When La2MgIrO6 (P21/c) is measured, the ordered moment is 0.6 μB (for Ir, new refinement of earlier neutron powder data). r²SCAN gives La2MgIrO6 (space group No. 148) a magnetic moment at the Ir site of 0.46 Bohr magnetons.
r²SCAN gives Ca3Pd8In (space group R3m) a volume per atom of 18.4 Å³ per atom.
r²SCAN gives CaIrIn2Ga2 (space group Pmma) a N(EF) with SOC of 0.21 per eV per atom.
r2SCAN+rVV10 gives C6H4CaN2O5 (space group P21/c) a formation energy from the elements of -0.88 eV per atom.
r²SCAN predicts that Ba(AsF6)(BF4) (space group No. 62) has a distance to the convex hull of 0.0 meV per atom, an atomization energy per atom of 4.61 eV per atom and a density ρ of 3.44 g/cc.
r2SCAN+U gives Mg6ZnMnO8 (space group P4/mmm) a stiffness matrix element C11 of 286 GPa, a stiffness matrix element C12 of 107 GPa, a stiffness matrix element C13 of 108 GPa, a stiffness matrix element C33 of 290 GPa, a stiffness matrix element C44 of 134 GPa and a stiffness matrix element C66 of 133 GPa.
r2SCAN+rVV10 gives C8H10Br3NO8Pb (space group No. 2) a me* of 2.00 m₀.
r²SCAN predicts that TiVH4 (space group No. 123) has a V quadrupolar coupling constant CQ (absolute value) of 0.730 MHz, a highest zero-field quadrupole resonance frequency of the V nuclei of 0.156 MHz and a Vzz(H) of -0.02 ×10²¹ V/m².
r²SCAN predicts that Hf2GeP (space group No. 194) has a stiffness matrix element C11 of 190 GPa, a stiffness matrix element C12 of 86.0 GPa, a stiffness matrix element C13 of 106 GPa, a stiffness matrix element C33 of 242 GPa and a stiffness matrix element C44 of 121 GPa.
r²SCAN predicts that HfMn4Zn (space group No. 216) has a volume per atom of 14.7 Å³ per atom.
r²SCAN gives MgAg4Zn5 (space group P4/mmm) a K0 of 92 GPa.
r2SCAN shifted to the HSE06 gap predicts that PbMgTeO6 (space group No. 163) has a refractive index in the long-wavelength limit of 2.15, an optical dielectric constant of 4.61, a refractive index at 589 nm of 2.29, a double refraction at long wavelengths of 0.002, a birefringence Δn at 589 nm of 0.028 and an energy at which direct absorption first reaches 1 per micrometre of 1.91 eV.
HSE gives Tl2CaGeCl6 (space group No. 148) a computed electronic band gap of 4.37 eV.
r2SCAN+rVV10 predicts that antifluorite Rb2O (space group No. 225) has a minimum rubidium–oxygen bond distance d_min of 2.90 angstrom.
r²SCAN gives MgZn2-type ScFe2 a nearest-neighbour Fe–Fe distance of 2.49 angstrom and a minimum scandium–iron bond distance d_min of 2.92 angstrom.
r²SCAN predicts that Y4Ti3O12 (space group No. 2) has a formation energy from the elements of -3.63 eV per atom.